[r²SCAN] ScHfSn (space group P4/nmm, #129): average volume per atom = 23.3 Å³ per atom
[r²SCAN] CaPt3O6 (space group Cmmm, #65): average volume per atom = 11.9 Å³ per atom
[r²SCAN] Li5MgPb3 (space group P3m1, #156): average volume per atom = 21.3 Å³ per atom
[HSEsol] PbHg3Cd8S12 (space group P1, #1): average volume per atom = 25.4 Å³ per atom
[rev-vdW-DF2] YAlSe3 (space group Pm, #6): average volume per atom = 27.7 Å³ per atom
[r²SCAN] La4Pd8Pt12Si12H (space group Pm, #6), NM calculation: average volume per atom = 16.9 Å³ per atom
[r2SCAN+rVV10] Na2ZnS2 (space group Ibam, #72): average volume per atom = 20.5 Å³ per atom
[r²SCAN] NdMg12 (space group I4/mmm): average volume per atom = 23.9 Å³ per atom [experiment: volume 24.24 Å³/atom (diffraction)]
[r2SCAN+rVV10] beta-Sr2SiO4 (space group P21/c, #14): average volume per atom = 13.8 Å³ per atom
[r2SCAN+rVV10] Ag2Ga2Te3Se (space group C2): average volume per atom = 28.6 Å³ per atom
[r2SCAN+rVV10] BaZnBiSb (space group I4/mmm, #139): average volume per atom = 30.8 Å³ per atom
[r²SCAN] Bi15AlZr16O56 (space group R-3m, #166): average volume per atom = 14.2 Å³ per atom
[r²SCAN] Pd5Ge2 (space group C2/c, #15): average volume per atom = 15.4 Å³ per atom
[r²SCAN] Mg4Rh3Zn (space group I4/mmm, #139): average volume per atom = 15.1 Å³ per atom
[r²SCAN] V72ZnGe23N24 (space group Fmm2, #42): average volume per atom = 11.8 Å³ per atom
[r²SCAN] HfNi2 (space group I4/mmm, #139): average volume per atom = 13.8 Å³ per atom [experiment: HfNi2 (Fd-3m): volume 13.72 Å³/atom (diffraction)]
[r2SCAN+rVV10] Lu2OsIr3 (space group P63/mmc, #194): average volume per atom = 17.1 Å³ per atom
[rev-vdW-DF2] Bi2SeS2 (space group R-3m, #166): average volume per atom = 27.2 Å³ per atom
[HSE06] inverse trirutile Cr2TeO6: average volume per atom = 10.3 Å³ per atom [experiment: volume 10.35 Å³/atom (diffraction)]
[r²SCAN] HfTi2As (space group Cmcm, #63): average volume per atom = 17.6 Å³ per atom
[r²SCAN] Ge3P4 (space group P-43m, #215): average volume per atom = 20.5 Å³ per atom
[r²SCAN] SrPdTeO6 (space group P312, #149): average volume per atom = 14.1 Å³ per atom
[r2SCAN+U+rVV10] SnVO4 (space group Cmmm, #65): average volume per atom = 10.9 Å³ per atom
[r2SCAN+rVV10] CuBe2GaTe4 (space group I-42m, #121): average volume per atom = 24.7 Å³ per atom